Computed values

- Ba2AgB2O6 (C2/m): r2SCAN a-axis length 10.58 Å, b-axis length 5.180 Å, c 6.351 Å, mass per unit volume 5.280 g/cm3, average distance from each atom to its closest neighbor 1.680 Å, conventional unit-cell parameter β 115.3 °
- tetragonal pentaerythritol (C₅H₁₂O₄), pressurized to 8 GPa: HSE06+D3 a-axis length 5.776 Å, c 7.544 Å, mass per unit volume 1.796 g/cm3, average distance from each atom to its closest neighbor 1.071 Å, shortest O–neighbor distance in the first coordination shell 0.993 Å, longest O bond length in the first coordination shell 0.993 Å [experiment: C5H12O4 (I-4) at ambient pressure: a = 6.087, c = 8.496 Å (15 K, diffraction)]
- MgSiCl₆ (R3̄): PET-MAD-S 1.6 (machine-learned potential) modulus of rigidity (Hill average) 26.77 GPa, VRH-averaged elastic modulus E 64.38 GPa, single-crystal elastic constant C11 64.00 GPa, single-crystal elastic constant C12 11.09 GPa, single-crystal elastic constant C13 23.54 GPa, single-crystal elastic constant C33 88.71 GPa
- SbSO (I4/mmm): HSE06 (remark: doubtful) computed VBM–CBM gap 0.37 eV
- Cr2B3 (Cmcm), -0.5% uniaxial strain along [010]: SevenNet-l3i5 (machine-learned potential) elastic strain energy 0.218 meV/atom, uniaxial tensile stress (negative in compression) -1.801 GPa
- AgOsTaO₆ (P312), +1% (0001) biaxial strain: LDA net magnetic moment μ 0.10 μB/atom
- Pb₃F₄Br₂ (P3̄m1): mTASK computed VBM–CBM gap 5.52 eV
- PuPd2Si2 (I4/mmm), +1.6% biaxial strain in the (110) plane: HSE06 net magnetic moment μ 0.00 μB/atom